[GGA-PBEsol] SnSr6SiO2 (space group Fm-3m, cubic): mean atomic volume = 25.6 Å³/atom
[GGA-PBEsol] Ba2STe (space group R3m, rhombohedral): mean atomic volume = 48.6 Å³/atom
[GGA-PBEsol] SiSn (space group Imm2), -1.5% uniaxial strain along [001]: mean atomic volume = 28.1 Å³/atom
[r²SCAN] WNi3In2 (space group P4/mmm): mean atomic volume = 14.4 Å³/atom
[HSE] PbLa2SnO6 (space group R3): mean atomic volume = 16.3 Å³/atom
[r2SCAN+SOC] Hf-Ti-Rh compound HfTiRh6 (space group P4/mmm, tetragonal): mean atomic volume = 14.5 Å³/atom
[HSE] CsCl-type LiPd (space group Pm-3m, cubic): mean atomic volume = 13.2 Å³/atom [measured: volume 13.31 Å³/atom (diffraction)]
[PET-MAD-S 1.6 (machine-learned potential)] dipotassium ditelluride (KTe) (space group Pbam, orthorhombic), -0.8% (001) biaxial strain: mean atomic volume = 35.2 Å³/atom [measured: unstrained KTe (P63/mmc): volume 42.70 Å³/atom (diffraction)]
[r2SCAN+D3(BJ)-ATM] Y-Ti-W-Ir compound YTiWIr2 (space group I-4m2, tetragonal): mean atomic volume = 19.2 Å³/atom
[r²SCAN] Al2Sr3As3P (space group C2, monoclinic), uniaxially strained by +2.4% along [100]: mean atomic volume = 26.8 Å³/atom
[GGA-PBEsol] Sr-Zn-In compound Sr4ZnIn (space group P4/mmm, tetragonal): mean atomic volume = 37.0 Å³/atom
[mBEEF] sodium bismuth selenide NaBiSe2 (space group R-3m, rhombohedral): mean atomic volume = 26.8 Å³/atom
[HSE12s] Mg-Ni-Al compound MgNi2Al (space group P4/mmm, tetragonal): mean atomic volume = 12.7 Å³/atom
[GGA-PBEsol] gallium aluminum nitride GaAl2N3 (space group Imm2, orthorhombic), pressurized to 20 GPa: mean atomic volume = 9.9 Å³/atom
[PET-OMAD-S (machine-learned potential)] cadmium magnesium sulfide Cd2MgS3 (space group Imm2, orthorhombic): mean atomic volume = 24.0 Å³/atom
[HSE] Mg-Cd-Pt-In compound MgCdPt2In2 (space group P-4m2, tetragonal), +1% (001) biaxial strain: mean atomic volume = 21.7 Å³/atom
[r²SCAN] Sc2Ti4O11 (space group C2/m): mean atomic volume = 11.8 Å³/atom
[r²SCAN] ZnLuPO (space group R-3m, rhombohedral): mean atomic volume = 15.7 Å³/atom
[DFT-LDA] Ge3S4Te2 (space group P3m1, trigonal): mean atomic volume = 20.9 Å³/atom
[rVV10] hafnium triselenide (HfSe3) (space group P21/m, monoclinic), uniaxially strained by +0.75% along [010]: mean atomic volume = 24.5 Å³/atom
[PET-OMAD-S (machine-learned potential)] Mg-Pt-Au compound Mg3Pt2Au (space group P4/mmm, tetragonal), -1.5% (110) biaxial strain: mean atomic volume = 15.7 Å³/atom
[GGA-PBEsol] Al6P5As (space group P-4m2, tetragonal): mean atomic volume = 20.9 Å³/atom
[HSE06+D3(BJ)] SrCdAsI (space group R-3m): mean atomic volume = 30.7 Å³/atom
[HSE] scandium indium tungsten oxide ScInW2O8 (space group P-3m1, trigonal): mean atomic volume = 18.6 Å³/atom
[rev-vdW-DF2] GeSiC2 (space group P-6m2, hexagonal): mean atomic volume = 15.1 Å³/atom
[SevenNet-0 (machine-learned potential)] Ti-Pt compound TiPt8 (space group I4/mmm, tetragonal): mean atomic volume = 15.5 Å³/atom [measured: volume 14.96 Å³/atom (diffraction)]
[PET-OMAD-S (machine-learned potential)] Pd-Au compound Pd4Au (space group Immm, orthorhombic), +1.5% (010) biaxial strain: mean atomic volume = 15.1 Å³/atom
[Stillinger-Weber (force field)] Cd3Se2Te (space group Imm2, orthorhombic): mean atomic volume = 29.7 Å³/atom
[GFN1-xTB (tight binding)] wurtzite GaN (space group P63mc): mean atomic volume = 13.0 Å³/atom [measured: volume 11.52 Å³/atom (diffraction)]
[GGA-PBEsol] Si6GeSn5 (space group P3m1, trigonal): mean atomic volume = 25.9 Å³/atom
[r²SCAN] ZnTe (space group P6422), +2.25% uniaxial strain along [0001]: mean atomic volume = 26.1 Å³/atom [measured: unstrained ZnTe (F-43m): volume 28.22 Å³/atom (diffraction)]
[MEAM (force field)] B20 AlPt, uniaxially strained by +3.6% along [111]: mean atomic volume = 14.6 Å³/atom